Computed values

Within DFT (r2SCAN), Rh₂V₅Ta (space group P4̄m2, No. 115) is found to have a calculated energy band gap of 0.0 eV.
Within PBEsol+DMFT, karrooite (magnesium dititanate) (space group Cmcm, No. 63) (+0.8% biaxial strain in the (010) plane) is found to have a highest long-lived on-site d-electron moment in the paramagnetic (PM) phase of 0.028 μ_B and an instantaneous d-shell moment (maximum over sites) of 1.164 μ_B.
Ru₂LuBP (space group Cmcm, No. 63) was studied in DFT (LDA), where its heat of formation equals -0.7 eV/atom.
AlSi₄Mo₅ (space group P4/mmm, No. 123) was studied in DFT-PBEsol, where its electronic DOS in a window of about ±0.2 eV centered on the Fermi energy equals 1.131 states/eV per atom.
Sn₃Cl₂Br₄ (space group P3̄m1, No. 164) was studied in TASK, where its me* equals 0.63 m_0.
PtRh₆ (space group C2/m, No. 12) (+0.8% uniaxial strain along [010]) was studied in DFT (r2SCAN), where its lattice parameter along the a axis equals 8.518 angstrom, its cell length b equals 3.849 angstrom, its unit-cell edge length c equals 6.030 angstrom, its theoretical density equals 13.79 g/cm3, its nearest-neighbor distance averaged over all atoms equals 2.670 angstrom and its shortest Rh nearest-neighbour distance equals 2.657 angstrom.
1T-tantalum disulphide was studied in r2SCAN+D3(BJ), where its volume per atom equals 19 Å³/atom. When TaS2 (Fmm2) is measured, the volume is 35.06 Å³/atom (diffraction).
C₄H₆I₂N₂Zn (space group Cmcm, No. 63) was studied in r2SCAN+D3(BJ), where its lowest optical phonon frequency at Γ (imaginary shown as negative) equals -156.4 cm^-1.
C₂₈H₁₅N₅ (space group P1̄, No. 2) was studied in rVV10, where its electronic DOS in a window of about ±0.4 eV centered on the Fermi energy equals 0.103 states/eV per atom.
MoNbC₂ (space group P6̄, No. 174) was studied in OFR2 (remark: doubtful: it includes the strain energy of another functional's geometry), where its energy difference ΔE with respect to the P6̄2m ordered configuration equals 0.839 meV/atom.
Within DFT-PBEsol, Ti₄Se₃S (space group C2, No. 5) (on the lattice of Zr4Se3S) is found to have a Hill shear modulus of 54.92 GPa, an isotropic Young's modulus in the Voigt–Reuss–Hill (VRH) scheme of 124.7 GPa, an isotropic Poisson ratio (VRH) of 0.135, a speed of sound (longitudinal, polycrystalline) of 5.076 km s⁻¹, a transverse wave speed cT in a polycrystalline solid of 3.297 km s⁻¹ and a Debye characteristic temperature from elastic data of 404.0 K.
C₂₀H₁₄S₂ (space group P2₁/c, No. 14) (at 1 GPa) was studied in HSE06+D3, where its calculated energy band gap equals 1.7 eV.
PbGe₈Si₃ (space group P3m1, No. 156) was studied in DFT-PBEsol, where its heat of formation equals 0.1 eV/atom.
Within SOGGA11, BaGe2As2 (space group P42mc) (+3% shear strain between [001] and [100]) is found to have a ΔE vs. the undeformed cell of 2.190 meV/atom and a τ of 0.888 GPa.
OsP₄ (osmium tetraphosphide) (space group C222₁, No. 20) was studied in BLYP, where its heat of formation equals -0.3 eV/atom.
Within rVV10, Pt₂SnS₃Se₃ (space group P3m1, No. 156) (remark: doubtful: the gap is so narrow that the bands may be inverted) is found to have a me* of 0.47 m_0.
Within PBEsol+DMFT, Ni₂Co₂Fe₃Mn (space group Amm2, No. 38) (at 5 GPa) is found to have a highest long-lived on-site d-electron moment in the paramagnetic (PM) phase of 1.637 μ_B, an instantaneous d-shell moment (maximum over sites) of 2.499 μ_B and a mass enhancement factor of 3.039.
Within MACE-MPA-0 (machine-learned potential), HfNbMn3Ge4 (space group Fmm2) is found to have a volume per atom of 15 Å³/atom.
O (oxygen) (space group R3̄m, No. 166) (at 1.5 GPa) was studied in HSE06+D3(BJ), where its calculated energy band gap equals 3.6 eV.
Within rev-vdW-DF2, WReTe4 (space group Pmmn) is found to have a theoretical density of 9.443 g/cm3, a nearest-neighbor distance averaged over all atoms of 2.705 angstrom, a lattice parameter along the a axis of 3.414 angstrom, a cell length b of 14.56 angstrom, a unit-cell edge length c of 6.228 angstrom and a mean W-site bond distance (CN = 10) of 2.949 angstrom.
CuRu₂Ti₃ (space group P4/mmm, No. 123) (+1.6% uniaxial strain along [001]) was studied in DFT (r2SCAN), where its average strain perpendicular to the loading direction equals -0.447 %.
Within MS1, Mg₂V₃HfC₂ (space group P3m1, No. 156) (on the lattice of HfV3Pb2C2) is found to have an electronic DOS in a window of about ±0.2 eV centered on the Fermi energy of 0.616 states/eV per atom.
Within LDA (VWN), TaFeSr₂O₆ (space group P4/mmm, No. 123) (+3% biaxial strain in the (001) plane) is found to have a net magnetic moment μ of 0.4 μB per atom.
Cu₂SrSe₄ (space group I4₁/a, No. 88) was studied in PBEsol+D3(BJ), where its calculated energy band gap equals 0.0 eV.